Computed values

formula & symmetry & system & functional & calculated E_gap [eV] & lab value \\
\hline
monoclinic MgHfAsP & P2/m & - & r²SCAN & 0.00 & - \\
tetragonal SrCa2LaRh & P4/mmm & - & MS-B86bl & 0.00 & - \\
rhombohedral Zn2TiGeO6 & R3 & - & HSE & 4.39 & - \\
orthorhombic Rb2TlI3 & Immm & under biaxial strain of +0.75% in the (001) plane & TASK & 5.08 & - \\
Mg2AgGaTe4 & I-42m & +4.5% uniaxial strain along [001], other dimensions held & r2SCAN+SOC & 1.37 & - \\
monoclinic Rb2Zn2OSe2 & C2/m & - & r²SCAN & 2.48 & - \\
tetragonal Sr2OPo & P4/nmm & - & AM05 & 1.79 & - \\
trigonal ordered Cd0.2Zn0.8Te & P3m1 & +2% biaxial (0001) strain at constant perpendicular cell length & DD-RSH-CAM & 2.08 & - \\
HfSnPtSe6 & Cm & - & GW (G₀W₀@HSE06) & 1.62 & - \\
L10 PtMn & - & under uniaxial strain of +0.8% in the [001] direction & HSE & 0.00 & unstrained PtMn (P4/mmm): band gap 0 eV (metallic, no gap) \\
Cd3ZnS4 & P-43m & - & LDA & 1.17 & - \\
cubic ordered LiCl0.75Br0.25 & Pm-3m & - & HSE & 7.29 & - \\
cubic La3CaAu & Pm-3m & - & HSE & 0.00 & - \\
cubic TiNiPtAl & F-43m & - & r²SCAN & 0.00 & - \\
KRbIn2As2O & Cm & +0.75% shear strain between [010] and [100] & HSE & 1.46 & - \\
monoclinic Sr2ZnI6 & C2/m & - & HSE & 3.05 & - \\